Simulation summary

Crystal, Symmetry, System, Theory, Remark, Mean atomic volume [Å³/atom], lab value
tetragonal La2SbO2, I4/mmm, -, PBEsol, -, 22.2, -
rhombohedral Sn3PO4F3, R3, [1-100] axis strained uniaxially by -0.8%, MACE-MPA-0 (machine-learned potential), -, 18.6, unstrained Sn3PO4F3 (R3): volume = 17.34 Å³/atom (diffraction)
wurtzite GaSb, P63mc, -, PBE, -, 30.0, -
tetragonal LiGaO2, P41212, -, PBEsol, -, 11.2, LiGaO2 (Pna21): volume = 10.75 Å³/atom (diffraction)
SiGe, P3m1, -, LDA, -, 20.6, -
monoclinic Ga4P2SbAs, Cm, under biaxial strain of -1.2% in the (001) plane, GFN1-xTB (tight binding), -, 24.0, -
SnCd3Se2Te2, P4mm, +2% biaxial strain in the (001) plane, LDA, -, 25.9, -
Ag3Zn, Pm-3m, -, TPSS, -, 16.3, -
tetragonal BaAl2SnO6, P4/mmm, -, MACE-MPA-0 (machine-learned potential), -, 11.3, -
Li2TaNbO6, Amm2, +0.75% biaxial strain in the (100) plane, PET-OMat-S (machine-learned potential), -, 14.6, -
zinc-blende FeO, F-43m, -, MACE-MPA-0 (machine-learned potential), not the ground state, 13.2, "FeO (R-3m): volume = 10.05 Å³/atom (10 K, diffraction)"
monoclinic SnCSi2O8, C2, -, SevenNet-0 (machine-learned potential), -, 12.8, -
GaAlNP, Cm, +1.6% biaxial strain in the (001) plane, MACE-MPA-0 (machine-learned potential), -, 15.6, -
rhombohedral CaZnNI, R3m, -, PBE, -, 19.8, -
trigonal GaAlN2, P3m1, [1-100] axis strained uniaxially by -1%, MACE-MPA-0 (machine-learned potential), -, 11.1, -
cubic MgAg2Cd, Fm-3m, -, PBE, -, 18.9, volume = 18.29 Å³/atom (diffraction)
In4GaP4As, Cm, +2% biaxial strain in the (001) plane, PBEsol, -, 25.2, -
rhombohedral Al2NP, R3m, under biaxial strain of -1% in the (11-20) plane, PET-OMat-S+D3(BJ) (machine-learned potential), -, 14.6, -
orthorhombic Mo3SnSe8, Pmm2, -, GFN1-xTB (tight binding), doubtful: it relaxed to a cell whose proportions differ from the given one's by over 8%, 20.4, -
trigonal SnTiS2Se2, P3m1, -, rVV10, -, 23.4, -
β′-ZnAg, Pm-3m, -, r2SCAN, -, 15.5, volume = 15.72 Å³/atom (diffraction)
Na6CSe, R-3m, -, AM05, -, 27.2, -
cubic K3BiCl6, Fm-3m, -, PBEsol, -, 34.9, -
hexagonal SiC, P63mc, under biaxial strain of -0.8% in the (0001) plane, PET-OMAD-S (machine-learned potential), -, 10.2, unstrained SiC (R3m): volume = 10.36 Å³/atom (diffraction)